Calculations on a sheet of CuSnO2 (space group P4mm) (1 layer) with DFT (PBE) (remark: doubtful) yield a density of states within about 0.2 eV of the Fermi level of 0.281 states/eV per atom.
Measurements on RuGe (P213) find a band gap of 0.15 eV (B20 cubic, ceramic, electrical resistivity). With WC, we obtain for B20 RuGe (space group P213) (remark: doubtful: the gap is so narrow that the bands may be crossed or inverted) a calculated band gap of 0.1 eV.
With DFT (PBEsol), we obtain for the (100) surface plane of CoPdGe (space group P4/nmm) (slab thickness = 5.4 Å) a density of states within about 0.2 eV of the Fermi level of 1.033 states/eV per atom, a spin polarisation near the Fermi level of -57.55 % and a largest spin moment on one atom of 1.030 μB.
Calculations on an Al_Mg center in MgZnO2 (space group P3m1) (biaxial ε∥ = -1.5% on (0001), doping level 1/9) with DFT (PBEsol) yield a substitution energy of -0.2 eV.
With DFT-LDA, we obtain for Ag5HgSn2 (space group Pm) a density of states within about 0.4 eV of the Fermi level of 0.269 states/eV per atom.
Calculations on the (010) surface plane of IrGe (space group Pnma) (slab thickness = 3.6 Å) with DFT (PBEsol) yield a density of states within about 0.2 eV of the Fermi level of 0.649 states/eV per atom.
With PET-OMAD-S (machine-learned potential), we obtain for a Zn_Ga center (site 2 of 2) in BaGa2 (space group P4/nmm) (1 out of 16) a substitution energy of 0.5 eV.
With HSE06@PBE, we obtain for the (110) surface plane of calcium selenite (space group Pnma) (slab thickness = 5.2 Å) a calculated smallest direct gap of 6.119 eV.
Calculations on LiBeIrCu (space group F-43m) with r2SCAN meta-GGA yield a mean Fermi velocity of 9.129 10⁵ m/s.
Calculations on the (11-20) surface plane of CdHgZn3S5 (space group R3m) (slab thickness = 7.8 Å) with r2SCAN meta-GGA yield an electron affinity of 4.1 eV.
Experimentally, LiAg (CsCl type, Pm-3m) has a density of 5.99 g/cm³. With DFT (PBE), we obtain for LiAg (space group R-3m) a lattice constant a of 2.943 Å, a lattice constant c of 13.30 Å, a density of 5.731 g/cm³, a mean distance to the nearest neighbour of 2.794 Å and a shortest distance between two atoms of 2.794 Å.
With r2SCAN meta-GGA, we obtain for As substituting for S (site 5 of 7) in W2Mo2S7Te (space group P3m1) (1 in 21) (remark: doubtful) a net spin moment of the cell of 0.223 μB and a largest spin moment on one atom of 0.033 μB.
With r2SCAN meta-GGA, we obtain for the (0001) surface plane of ilmenite TiFeO3 (slab thickness = 9.2 Å) (remark: doubtful: the gap is so narrow that the bands may be crossed or inverted) a calculated band gap of 0.1 eV.
As measured, Ti (P63/mmc) has a work function of 4.3 eV. With DFT (PBE), we obtain for the (11-20) surface plane of ω-titanium (slab thickness = 6.8 Å) a work function of 4.4 eV.
Calculations on PtAu2Cu9 (space group P-3m1) with EAM (force field) yield a bulk modulus of 100 GPa.
With DFT (PBEsol), we obtain for a Cd_In center (site 4 of 4) in a sheet of In4Se3S (6.25% Cd doping) a net spin moment of the cell of 1 μB and a largest spin moment on one atom of 0.078 μB.
Calculations on GeSi2C2Sn (space group Cm) with r2SCAN meta-GGA yield an energy of formation of 0.3 eV/atom.
Calculations on a H_i^0 center in rock-salt titanium nitride (space group Fm-3m) (32-atom simulation cell, N-rich chemical potentials) with DFT (PBE) yield a defect formation energy of 2.4 eV.
With DFT (PBEsol), we obtain for the (001) surface plane of rock-salt lead telluride (slab thickness = 12.9 Å) a surface energy of 0.2 J/m2.
With DFT-LDA, we obtain for the (110) surface plane of MgAg2Cd (space group Fm-3m) (slab thickness = 9.3 Å) (remark: doubtful) a density of states within about 0.2 eV of the Fermi level of 0.340 states/eV per atom.
Calculations on NbWS2Se2 (space group Cm) with optB88-vdW yield a density of states within about 0.2 eV of the Fermi level of 0.516 states/eV per atom.
Calculations on Ni2AuIn2 (space group P3m1) with MACE-MPA-0 (machine-learned potential) (remark: without LO-TO splitting) yield a top optical phonon of 204 cm-1.
With DFT (PBE), we obtain for Cd2Zn6S6TeSe (space group Pm) a hole mass (harmonic mean over directions) of 0.319 m_e.
With PET-OMat-S (machine-learned potential), we obtain for the (10-10) surface plane of Hf2TiCN2 (space group P-3m1) (slab thickness = 5.5 Å) a surface energy of 2.6 J/m2.